| Crystal | Space group | Case | experiment | Theory | Result |
|---|---|---|---|---|---|
| S4SnW | Cm, No. 8 | - | - | SCAN+rVV10 | density of states within about 0.2 eV of the Fermi level 0.267 states/eV per atom |
| Ag2HfZn3 | P4/mmm, No. 123 | on the lattice of Mg2HfZn3 | - | r²SCAN | density of states within about 0.2 eV of the Fermi level 0.424 states/eV per atom; Drude plasma energy (mean over directions) 5.661 eV; Drude plasma energy (in the basal plane) 5.885 eV; Drude plasma energy (along c) 5.184 eV; resistivity times mean free path, ρλ (mean over directions) 11.47 10⁻¹⁶ Ω m²; resistivity times mean free path, ρλ (in the basal plane) 10.25 10⁻¹⁶ Ω m² |
| GaMnRh2 | Fm-3m, No. 225 | +0.75% uniaxial strain along [001] | - | BEEF-vdW | density of states within about 0.2 eV of the Fermi level 0.698 states/eV per atom; mean Fermi velocity 2.345 10⁵ m/s; spin polarisation near the Fermi level 73.91 %; largest spin moment on one atom 3.564 μB; energy relative to the unstrained cell 0.371 meV/atom; uniaxial stress, positive in tension 1.151 GPa |
| CuPt2 | I4/mmm, No. 139 | - | - | LDA | density of states within about 0.2 eV of the Fermi level 1.167 states/eV per atom; mean Fermi velocity 3.630 10⁵ m/s |
| C40 tantalum digermanide | - | - | - | OFR2 | density of states within about 0.2 eV of the Fermi level 0.354 states/eV per atom |
| FeMnZn4 | P4/mmm, No. 123 | - | - | PBEsol+SOC | density of states within about 0.2 eV of the Fermi level 0.559 states/eV per atom; largest spin moment on one atom 2.975 μB; largest orbital moment on one atom, in size 0.068 μB |
| B2 RuTi | Pm-3m, No. 221 | +2.25% shear strain between [001] and [110] | - | HSE06 | density of states within about 0.2 eV of the Fermi level 0.162 states/eV per atom; mean Fermi velocity 8.222 10⁵ m/s; energy relative to the unstrained cell 2.495 meV/atom; shear stress 2.529 GPa |
| chromium monosilicide | P213, No. 198 | - | - | HSE12s | density of states within about 0.2 eV of the Fermi level 0.479 states/eV per atom |
| LuSi2SrZn2 | P-3m1, No. 164 | on the lattice of SrLaZn2Si2 | - | HSE06 | density of states within about 0.2 eV of the Fermi level 0.374 states/eV per atom |
| A15 Ti3Ir | Pm-3n | +1.2% biaxial strain in the (001) plane | - | r²SCAN | density of states within about 0.2 eV of the Fermi level 1.209 states/eV per atom; energy relative to the unstrained cell -0.081 meV/atom; mean in-plane stress, positive in tension 0.497 GPa |
| Ge2HfV2Zr | I4mm, No. 107 | - | - | mBEEF | density of states within about 0.2 eV of the Fermi level 0.502 states/eV per atom |
| Ni2B | I4/mcm | +2% biaxial strain in the (001) plane | - | LAK | density of states within about 0.2 eV of the Fermi level 0.645 states/eV per atom |
| Hf3ScZr2 | P-62m, No. 189 | - | - | PBEsol | density of states within about 0.2 eV of the Fermi level 0.650 states/eV per atom; shear modulus (Hill average) 54.67 GPa; Young's modulus (Hill average) 138.6 GPa; elastic constant C11 174.6 GPa; elastic constant C12 53.96 GPa; elastic constant C13 63.42 GPa |
| cubic AlPt3 | - | - | - | HISS | density of states within about 0.2 eV of the Fermi level 0.524 states/eV per atom; mean Fermi velocity 4.677 10⁵ m/s |
| cubic calcium ferrate(IV) | - | - | CaFeO3 (Pnma): ordered moment = 3.5 μB (for Fe, the larger of two Fe moments, in a spiral model, at 15 K, by neutron diffraction, on a powder) | rVV10+U | density of states within about 0.2 eV of the Fermi level 0.129 states/eV per atom; spin polarisation near the Fermi level 67.15 %; largest spin moment on one atom 3.509 μB |
| Hf2Se2Te4W | P3m1, No. 156 | - | - | HSE06 | density of states within about 0.2 eV of the Fermi level 0.208 states/eV per atom |